Simulation summary

- tin(IV) oxide (C2/c): DFT-LDA (remark: doubtful: it relaxed to a cell whose proportions differ from the given one's by over 8%) volume per atom 14.8 Å^3/atom; vs experiment: SnO2 (P42/mnm): volume = 11.92 Å³/atom (diffraction)
- In₃GaS₄ (I4̄2m): DFT (PBEsol) formation enthalpy -0.49 eV atom⁻¹
- TaPb₂CGe₂ (P3m1), at 1 GPa: DFT (PBE) (V − V0)/V0 -1.979 %
- CrNb₂CN₂ (Immm): DFT (PBEsol) a-axis length 3.064 Å, lattice parameter b 4.282 Å, lattice constant c 9.194 Å, volumetric mass density 7.649 g/cm³, mean nearest-neighbour (NN) spacing 2.115 Å, shortest bond length from N to its first coordination sphere 2.100 Å
- tetragonal strontium zirconium oxide: rigid-ion Morse (force field) volume per atom 14.1 Å^3/atom; vs experiment: SrZrO3 (Pnma): volume = 13.79 Å³/atom (diffraction)
- wurtzite LiBr (P63mc), -1.5% uniaxial strain along [1-100]: B3PW91 computed min. direct gap 6.633 eV; vs experiment: unstrained LiBr (rock salt, Fm-3m): band gap = 7.6 eV (mostly low-temperature values)
- α-elemental tin (Fd3̄m): DFT (PBEsol) volume per atom 34.7 Å^3/atom; vs experiment: volume = 34.19 Å³/atom (diffraction)
- PbZnBiCl (P6̄m2), -2% isotropic strain within the (0001) plane: rev-vdW-DF2 density of states N(E) averaged over approximately EF ± 0.2 eV 0.292 states/eV per atom, average of the two in-plane principal stresses (tension taken as positive) -2.032 GPa
- MoCo₂Al (Fm3̄m), under uniaxial strain of +3% in the [001] direction, other dimensions fixed: EAM (force field) total energy per atom referenced to zero strain 5.176 meV/atom, σ_uniaxial (tensile > 0) 3.856 GPa
- 19H-carborundum, -1.5% isotropic strain within the (0001) plane: DFT (PBE) total energy per atom referenced to zero strain 9.102 meV/atom, average of the two in-plane principal stresses (tension taken as positive) -9.275 GPa
- Ba₂HfTiSe₆ (P3̄m1), +3% uniaxial deformation along [0001]: DFT (PBEsol) mean lateral strain ε_lat -0.388 %
- Hg₅S₄Se (I4̄m2): DFT (r2SCAN) volumetric mass density 7.484 g/cm³, mean nearest-neighbour (NN) spacing 2.585 Å, a-axis length 4.240 Å, lattice constant c 29.87 Å, mean distance between the mercury site and the 4 closest atoms 2.594 Å
- LiNbO3-type TiFeO₃, +1% equibiaxial strain in (0001), other strain components zero: MACE-MPA-0 (machine-learned potential) total energy per atom referenced to zero strain 2.482 meV/atom, average of the two in-plane principal stresses (tension taken as positive) 3.573 GPa
- tetragonal zircon bismuth orthovanadate, +1.2% isotropic strain within the (001) plane: DFT (PBE) volume per atom 15.0 Å^3/atom; vs experiment: unstrained BiVO4 (I41/amd): volume = 14.63 Å³/atom (diffraction)
- CdMnSe₂ (P3m1): SevenNet-0 (machine-learned potential) formation enthalpy -0.51 eV atom⁻¹
- KYF4 (R-3m): DFT (PBE) me* 0.56 m₀
- TiMo₂PtS₈ (P3m1), +2% isotropic strain within the (0001) plane: PBE+D3(BJ) a-axis length 3.292 Å, lattice constant c 23.29 Å, volumetric mass density 5.251 g/cm³, mean nearest-neighbour (NN) spacing 2.420 Å, shortest bond length from Pt to its first coordination sphere 2.353 Å, d_max from Pt to its first coordination shell 2.483 Å
- 1T-platinum(IV) selenide (P3̄m1), +2% uniaxial deformation along [0001]: PBE+D3(BJ) density of states N(E) averaged over approximately EF ± 0.2 eV 0.237 states/eV per atom, Fermi velocity averaged over the Fermi surface 4.507 10⁵ m/s, total energy per atom referenced to zero strain 0.970 meV/atom, σ_uniaxial (tensile > 0) 0.839 GPa
- TiNi2Al (Fm-3m): DFT (PBE) formation enthalpy -0.62 eV atom⁻¹
- TiNbSiGe (Pmm2): MS2 formation enthalpy -0.41 eV atom⁻¹
- Ga₂SeS (R3m): PET-OMAD-S+D3(BJ) (machine-learned potential) (remark: without LO-TO splitting) highest-frequency Γ mode without LO–TO splitting 338 cm^-1; vs experiment: GaSe0.5S0.5 (alloy, layered hexagonal, P63/mmc): highest zone-centre phonon = 340 cm⁻¹ (Raman spectroscopy)
- NiCu2Al2 (R3m), on the lattice of AgCu2Al2: DFT (PBEsol) computed VBM–CBM gap 0.00 eV
- Sn2SSe3 (P-3m1), at 1.5 GPa: r²SCAN+D3(BJ) (V − V0)/V0 -4.561 %
- BaCaCu₂Si₂ (Pmm2): RPBE density of states N(E) averaged over approximately EF ± 0.2 eV 0.631 states/eV per atom
- indium(II) telluride (C2/m): PBE+D3(BJ) volume per atom 30.5 Å^3/atom; vs experiment: InTe (Fm-3m): volume = 29.22 Å³/atom (diffraction)
- PtNiAl₃ (P3m1), -0.8% uniaxial deformation along [11̄00]: MACE-MPA-0 (machine-learned potential) total energy per atom referenced to zero strain 0.535 meV/atom, σ_uniaxial (tensile > 0) -1.422 GPa
- BiRuV₂O₆ (R3): DFT (PBEsol) (remark: not the ground state) density of states N(E) averaged over approximately EF ± 0.2 eV 0.905 states/eV per atom, highest spin moment of any atom 1.203 Bohr magnetons
- Ge₅S₂SeTe₂ (I4mm): DFT (PBE) formation enthalpy -0.11 eV atom⁻¹
- Zn₂SnGeO₆ (R3), -0.8% isotropic strain within the (0001) plane: DFT (PBEsol) harmonic average of the effective mass of holes over crystal directions 2.149 m₀, total energy per atom referenced to zero strain 1.837 meV/atom, average of the two in-plane principal stresses (tension taken as positive) -3.252 GPa
- GeScSbSe₂Te₂ (I4̄m2), -2.4% uniaxial deformation along [001]: DFT (r2SCAN) volume per atom 27.5 Å^3/atom
- CuCo5Te8 (F-43m): DFT (PBE) computed VBM–CBM gap 0.00 eV
- CrPCl, two-dimensional (2D) nanosheet, uniaxially strained in-plane by +3%, normal to a shortest lattice vector: CHGNet 0.3.0 (machine-learned potential) total energy per atom referenced to zero strain 1.373 meV/atom, 2D uniaxial stress σ (positive in tension) 0.417 N/m